Calculated properties

We ran HSEsol on α-quartz GeO2 (space group P3121) and found that its theoretical E_g^dir is 5.458 eV. In experiments on it, the band gap is 6.6 eV (hexagonal, quartz type).

When PtAuNi2Si4 (platinum gold nickel silicide) (space group Pm) is calculated with PW91, the N(E) within ~0.2 eV of E_F is 0.384 states/eV per atom.

When Al2 As1 Bi1 (space group R3m) (lattice parameters set to Al2SbBi values) is calculated with PBE (remark: doubtful), the N(E) within ~0.2 eV of E_F is 0.046 states/eV per atom.

When Fe2Ni2O (iron nickel oxide) (space group Cmmm) (under uniaxial strain of -0.75% in the [001] direction) is calculated with PBE, the N(E) within ~0.2 eV of E_F is 0.615 states/eV per atom, the spin polarisation of the electronic states near the Fermi level is -58.94 % and the largest local spin magnetic moment μ_spin is 2.917 μ_B.

We ran PBE on NaAgSe (space group P4/nmm) (+1.5% biaxial strain in the (001) plane, other dimensions held) and found that its strain energy is 2.356 meV per atom and its average in-plane stress (tensile positive) is 1.068 GPa.

We ran PBE on Mo (external pressure of 4 GPa) and found that its cell volume per atom is 16 Å3/atom. When Mo (Im-3m) at ambient pressure is measured, the volume is 15.58 Å³/atom (diffraction).

When MnFePd (space group I4mm) (+2.4% shear strain between [001] and [100]) is calculated with PBE, the average nearest-neighbor distance ⟨d_NN⟩ is 2.560 angstrom, the shortest center-to-vertex distance in the Pd coordination polyhedron is 2.647 angstrom and the longest Pd bond length in the first coordination shell is 2.734 angstrom.

When Ag3Bi (space group Pm-3m) is calculated with PBEsol, the N(E) within ~0.2 eV of E_F is 0.294 states/eV per atom and the mean magnitude of the group velocity on the Fermi surface is 11.02 10⁵ m/s.

We ran r2SCAN+rVV10 on Mo3WTe8 (space group Imm2) (+1% biaxial strain in the (010) plane) and found that its lattice parameter a is 3.582 angstrom, its unit cell dimension b is 28.27 angstrom, its cell parameter along the c axis is 6.205 angstrom, its ρ is 7.888 g/cm3, its average nearest-neighbor distance ⟨d_NN⟩ is 2.731 angstrom and its shortest center-to-vertex distance in the Te coordination polyhedron is 2.729 angstrom.

We ran PBEsol on MgGaAlO4 (magnesium gallium aluminum oxide) (space group Imma) (ε_biax = +1.5% in the (001) plane) and found that its theoretical VBM–CBM gap is 3.7 eV.

When DyCeFe2Si2 (dysprosium cerium iron silicide) (space group P4mm) (ε_biax = +0.5% in the (001) plane) is calculated with PBEsol, the N(E) within ~0.2 eV of E_F is 1.756 states/eV per atom, the spin polarisation of the electronic states near the Fermi level is -58.88 %, the largest local spin magnetic moment μ_spin is 4.694 μ_B, the strain energy is 0.545 meV per atom and the average in-plane stress (tensile positive) is 1.209 GPa.

We ran r2SCAN+D3(BJ) on NbMo3S8 (niobium molybdenum sulfide) (space group Pmm2) (under uniaxial strain of +1.5% in the [001] direction) and found that its cell volume per atom is 18 Å3/atom.

When ordered Cd0.5Zn0.5In2O4 (space group F-43m) is calculated with SevenNet-0 (machine-learned potential) (remark: without LO-TO splitting), the highest phonon wavenumber at q = 0 (without LO–TO splitting) is 587 1/cm.

When ordered Hg0.75Zn0.25Se0.5Te0.25S0.25 (space group Pm) (ε_biax = +2% in the (001) plane) is calculated with PBEsol, the cell volume per atom is 28 Å3/atom.

We ran PBE on Au2InSn (space group P4/mmm) and found that its cell volume per atom is 22 Å3/atom.

We ran EAM (force field) on intermetallic PtPdCo2 (space group C2/m) (remark: without LO-TO splitting) and found that its highest phonon wavenumber at q = 0 (without LO–TO splitting) is 262 1/cm.

We ran SevenNet-0 (machine-learned potential) on F1 Na2 Pr1 Te2 (space group Cmmm) and found that its softest optical mode frequency at q = 0 (negative if unstable) is -55.08 1/cm.

We ran HSE06 on a nanosheet of Bi1 Ge1 Sb1 Te4 (remark: doubtful) and found that its electron affinity χ is 4.7 eV.

When PbGeO2 (space group P4/nmm) is calculated with rev-vdW-DF2, the theoretical VBM–CBM gap is 1.2 eV.

When B3 In1 N3 P1 (space group Pmm2) is calculated with r2SCAN+D3(BJ), the electron band mass is 0.57 m₀.

We ran PBE on Pb2SnTi3O9 (lead tin titanium oxide) (space group P-3m1) (remark: doubtful: it includes the strain energy of another functional's geometry) and found that its E_f is -2.4 eV per atom.

We ran PBE on cubic perovskite SrTaO3 and found that its lattice parameter a is 4.066 angstrom, its ρ is 7.823 g/cm3 and its average nearest-neighbor distance ⟨d_NN⟩ is 2.201 angstrom. In the lab, SrTaO3 (Pm-3m) shows a = 4.05 Å (film, 74 nm, FFT of cross-sectional TEM image).

We ran PBE on HfRuPtSi2 (hafnium ruthenium platinum silicide) (space group I-4m2) and found that its cell volume per atom is 16 Å3/atom.

We ran r2SCAN on ordered Sn0.5Ge0.5 (space group Cm) (ε_biax = +1% in the (001) plane) and found that its N(E) within ~0.2 eV of E_F is 0.405 states/eV per atom.